Within r²SCAN+D3(BJ), ReSSe in Cm is found to have a cell volume per atom of 19.2 Å3/atom. Within hybrid DFT (HSE06), TaTi5Pt2 in P-4m2 is found to have a D(E) averaged from about 0.2 eV below to about 0.2 eV above EF of 0.648 states/eV per atom, a Hill-averaged shear modulus GH of 80.36 GPa, an isotropic Young's modulus in the Voigt–Reuss–Hill (VRH) scheme of 211.0 GPa, an elastic stiffness coefficient c11 of 317.5 GPa, an elastic stiffness coefficient c12 of 118.7 GPa and an elastic stiffness coefficient c13 of 122.7 GPa. Within DFT (r2SCAN), Ni7Ge2Si2 in P3m1 (at 6 GPa) is found to have a lattice parameter a of 3.856 Å, a c of 9.709 Å, a volumetric mass density of 8.132 g cm⁻³, a mean NN distance of 2.288 Å, a shortest bond length from Ge to its first coordination sphere of 2.226 Å and a longest Ge–neighbour distance in the first coordination sphere of 2.585 Å. Within DFT (PBEsol), MnFe2Al3 in Cmmm (at 6 GPa) is found to have a cell volume per atom of 11.5 Å3/atom. Within PET-OMat-S (machine-learned potential), Zr3TaGa2 in P-3m1 is found to have a cell volume per atom of 19.4 Å3/atom. Within r²SCAN+rVV10, Ti4AlC2Te in P-6m2 (cell parameters taken from Ti4AlC2Se) is found to have a D(E) averaged from about 0.2 eV below to about 0.2 eV above EF of 0.278 states/eV per atom. Within MS0, TiVO4 in I-4m2 is found to have a cell volume per atom of 11.2 Å3/atom. BaPdO3 in P6_3mc (cell parameters taken from CaPdO3) was studied in TASK, where its calculated minimum direct band gap equals 2.358 eV. Sr4SbAsBr2 in I-4m2 was studied in r²SCAN0, where its calculated minimum direct band gap equals 2.680 eV. Within DFT (PBEsol), Ca2Cu2PAs in P-6m2 is found to have a reflectivity R(λ = 589 nm) of 50.36 %, a 589 nm refractive index of 4.466, an optical constant k at λ = 589 nm of 2.471, a 193 nm refractive index of 1.772 and an optical constant k at λ = 193 nm of 2.004. Ti2PtNi in P2_1/m was studied in PET-OMat-S (machine-learned potential), where its bulk modulus K equals 165 GPa. Pd5PbP in P4/mmm was studied in DFT (PBEsol), where its ΔHf equals -0.44 eV atom⁻¹. Within DFT (PBEsol), TaNb3Co4P4 in Pm (at 9 GPa) is found to have a cell volume per atom of 12.0 Å3/atom. Within hybrid DFT (HSE06), NiCu6 in Fmmm is found to have a cell volume per atom of 11.8 Å3/atom. Within AK13, K2BaIrO4 in I-4m2 (-1% isotropic strain within the (001) plane) is found to have a largest on-site spin moment of 1.745 μ_B. Within DFT-LDA, CH3N3O2S in P-1 (at 1.5 GPa) is found to have a calculated E_gap of 3.91 eV. Within DFT (PBEsol), Cu2ZnSnSSe3 in P1 is found to have a cell volume per atom of 21.8 Å3/atom. Within sX-LDA, Zn4Te2SSe in Cm is found to have a calculated minimum direct band gap of 1.665 eV and a hole effective mass (harmonic mean over directions) of 0.368 m0. Ta2Nb2VC5 in R3m was studied in MACE-MPA-0 (machine-learned potential), where its ΔHf equals -0.54 eV atom⁻¹. BaCuAlH6 in F-43m was studied in PET-MAD-S 1.6 (machine-learned potential), where its ΔHf equals -0.17 eV atom⁻¹. When unstrained TiO2 (anatase, I41/amd) is measured, the band gap is 3.3 eV (powder, UV-vis diffuse reflectance). anatase (titanium dioxide) (-3% isotropic strain within the (001) plane) was studied in GW (G0W0@PBE), where its calculated E_gap equals 4.02 eV. Within r²SCAN+D3(BJ), magnesium metagermanate in P2_1/m (+3% [010] uniaxial strain) (remark: doubtful) is found to have a hole effective mass (harmonic mean over directions) of 3.500 m0. Lu2SiSe in R-3m (cell parameters taken from Sc2SiSe) was studied in hybrid DFT (HSE06), where its D(E) averaged from about 0.2 eV below to about 0.2 eV above EF equals 0.177 states/eV per atom and its mean magnitude of the group velocity on the Fermi surface equals 6.558 10⁵ m/s. Within rVV10, C5FeO5 in C2/c (at 2 GPa) is found to have a calculated minimum direct band gap of 3.304 eV. Al6SbAs5 in R3 was studied in DFT (PBEsol), where its bulk modulus K equals 68 GPa. Nb5W4Co in P4/mmm (+3% isotropic strain within the (100) plane) was studied in DFT-LDA (remark: not the ground state; doubtful), where its D(E) averaged from about 0.2 eV below to about 0.2 eV above EF equals 0.806 states/eV per atom. silane in C2/c (at 4 GPa) was studied in HSE06+D3, where its calculated E_gap equals 5.85 eV. Within DFT (PBEsol), Ba2TlPCl2 in P-6m2 (+1.5% isotropic strain within the (0001) plane) is found to have a strain energy of 2.465 meV per atom and an average in-plane normal stress (+ tensile, − compressive) of 0.850 GPa. As measured, PBr5 (Pbcm) has a volume of 32.83 Å³/atom (diffraction). Within r²SCAN+D3(BJ), PBr5 in P4/nmm is found to have a cell volume per atom of 31.8 Å3/atom. Within MS2, Ba2AlTaO6 in Fm-3m (remark: doubtful: it includes the strain energy of another functional's geometry) is found to have a ΔHf of -3.21 eV atom⁻¹. Within DFT (r2SCAN), BaSrZrTaO6 in P4/nmm (shear strain of +1.5% between the [001] and [110] directions) is found to have a mean NN distance of 2.189 Å and a longest Ba–neighbour distance in the first coordination sphere of 2.970 Å. Within hybrid DFT (HSE06), K2PdS2 in Pbam (remark: doubtful: it includes the strain energy of another functional's geometry) is found to have a ΔHf of -1.02 eV atom⁻¹.